{"compound": "Mo5TiGe2", "space_group": "P-4m2, No. 115", "method": "MACE-MPA-0 (machine-learned potential)", "remark": "without LO-TO splitting", "highest Γ-point phonon frequency [cm⁻¹]": 296}
{"compound": "In2SbTe", "space_group": "P4/mmm", "method": "PET-OMAD-S (machine-learned potential)", "remark": "without LO-TO splitting", "highest Γ-point phonon frequency [cm⁻¹]": 132}
{"compound": "4H-silicon carbide", "space_group": "P6_3mc, No. 186", "method": "PET-OMAD-S (machine-learned potential)", "remark": "without LO-TO splitting", "highest Γ-point phonon frequency [cm⁻¹]": 899, "experiment": "SiC (3-layer polytype, F-43m): highest zone-centre phonon 795 cm⁻¹ (Raman)"}
{"compound": "In6NP4As", "space_group": "R3, No. 146", "method": "SevenNet-l3i5+D3(BJ) (machine-learned potential)", "remark": "without LO-TO splitting", "highest Γ-point phonon frequency [cm⁻¹]": 384}
{"compound": "ZnSe", "space_group": "Fm-3m", "system": "+3% biaxial strain in the (001) plane, other dimensions held", "method": "r2SCAN", "remark": "without LO-TO splitting", "highest Γ-point phonon frequency [cm⁻¹]": 63, "experiment": "unstrained ZnSe (zincblende, F-43m): highest zone-centre phonon 207 cm⁻¹ (Raman scattering)"}
{"compound": "ZnPt2TiLa", "space_group": "I-4m2, No. 119", "system": "(100) biaxial strain, ε = +1.5%", "method": "PBEsol", "remark": "without LO-TO splitting", "highest Γ-point phonon frequency [cm⁻¹]": 230}
{"compound": "Ag4HfMg", "space_group": "Cmmm, No. 65", "system": "at 1.5 GPa", "method": "SevenNet-l3i5 (machine-learned potential)", "remark": "without LO-TO splitting", "highest Γ-point phonon frequency [cm⁻¹]": 225}
{"compound": "Ru7Nb", "space_group": "Fmm2, No. 42", "method": "PET-MAD-S 1.6 (machine-learned potential)", "remark": "without LO-TO splitting", "highest Γ-point phonon frequency [cm⁻¹]": 240}
{"compound": "AlGa2B2As5", "space_group": "R3m, No. 160", "method": "PET-OMat-S (machine-learned potential)", "remark": "without LO-TO splitting", "highest Γ-point phonon frequency [cm⁻¹]": 645}
{"compound": "NiAgIn4", "space_group": "P4/mmm", "method": "PBEsol", "remark": "without LO-TO splitting", "highest Γ-point phonon frequency [cm⁻¹]": 188}
{"compound": "Ir3Ti", "space_group": "Pm-3m, No. 221", "system": "lattice fixed to that of TiNi3", "method": "r2SCAN", "remark": "without LO-TO splitting", "highest Γ-point phonon frequency [cm⁻¹]": 364}
{"compound": "YAlO3", "space_group": "P2_1/m, No. 11", "method": "MACE-MPA-0 (machine-learned potential)", "remark": "without LO-TO splitting", "highest Γ-point phonon frequency [cm⁻¹]": 668}